Calculated properties

At the AM05 level, YCr2Ge2 in I4/mmm shows an electronic density of states near the Fermi level (within about 0.2 eV) of 0.521 states/eV per atom and a maximum local spin moment of 2.463 μB.
At the r2SCAN meta-GGA level, Mn2Fe3Pt2Ni in Pmm2 (at 6 GPa) (remark: not the ground state) shows an electronic density of states near the Fermi level (within about 0.2 eV) of 0.617 states/eV per atom, a degree of spin polarisation around EF of -51.28 % and a maximum local spin moment of 3.841 μB.
According to mTASK, PbSi₃C₂Ge₂ in P4̄m2, tetragonal has an electronic density of states near the Fermi level (within about 0.2 eV) of 0.146 states/eV per atom.
At the SG4 level, Cu₆Ge in R3̄m, rhombohedral shows an electronic density of states near the Fermi level (within about 0.2 eV) of 0.287 states/eV per atom.
According to DFT-LDA, Co4Ru5 in I4/mmm has an electronic density of states near the Fermi level (within about 0.2 eV) of 1.233 states/eV per atom.
At the MS-B86bl level, Nb₆FeBi₂ in P6̄2m, hexagonal (-1.5% biaxial strain in the (11-20) plane) shows an electronic density of states near the Fermi level (within about 0.2 eV) of 0.725 states/eV per atom.
According to GGA-PBEsol, TaCo₇ in Fm3̄m, cubic has an electronic density of states near the Fermi level (within about 0.2 eV) of 1.129 states/eV per atom, a degree of spin polarisation around EF of -50.78 % and a maximum local spin moment of 1.807 μB.
At the DFT-LDA level, TiIr2Ge in Fm-3m shows an electronic density of states near the Fermi level (within about 0.2 eV) of 1.679 states/eV per atom and an average vF of 2.083 10⁵ m/s.
According to OFR2, Y2Ni3 in Cmce (on the lattice of Sc2Ni3) has an electronic density of states near the Fermi level (within about 0.2 eV) of 0.567 states/eV per atom.
At the MVS level, Pd₂Au₃AgIn₃ in P6̄2m, hexagonal (at 10 GPa) shows an electronic density of states near the Fermi level (within about 0.2 eV) of 0.269 states/eV per atom.
According to HSE06 hybrid DFT, SbP (antimony phosphide) in C2/m, monoclinic (at 0.5 GPa) has an electronic density of states near the Fermi level (within about 0.2 eV) of 0.168 states/eV per atom and an average vF of 14.15 10⁵ m/s.
At the HSE06 hybrid DFT level, In₂Cu in P3̄m1, trigonal shows an electronic density of states near the Fermi level (within about 0.2 eV) of 0.315 states/eV per atom.
In the lab, MnCoGe (hexagonal Ni2In-type, P63/mmc) shows an ordered moment of 2.4 μB (for Mn, NMR). At the r2SCAN meta-GGA level, MnCoGe in P6₃/mmc, hexagonal (-2.25% uniaxial strain along [11-20], other dimensions held) shows an electronic density of states near the Fermi level (within about 0.2 eV) of 0.415 states/eV per atom, a degree of spin polarisation around EF of -5.65 % and a maximum local spin moment of 3.617 μB.
According to r2SCAN meta-GGA, Ti₅WC₂ in Pm, monoclinic has an electronic density of states near the Fermi level (within about 0.2 eV) of 0.696 states/eV per atom.
According to PBEsol+SOC, YPt₂Sn₂ in I4/mmm, tetragonal has an electronic density of states near the Fermi level (within about 0.2 eV) of 0.525 states/eV per atom.
At the rMS-RPBEl level, CeGa in Cmcm, orthorhombic (-1% biaxial strain in the (001) plane) shows an electronic density of states near the Fermi level (within about 0.2 eV) of 1.936 states/eV per atom, an average vF of 0.998 10⁵ m/s, a degree of spin polarisation around EF of 75.05 % and a maximum local spin moment of 0.792 μB.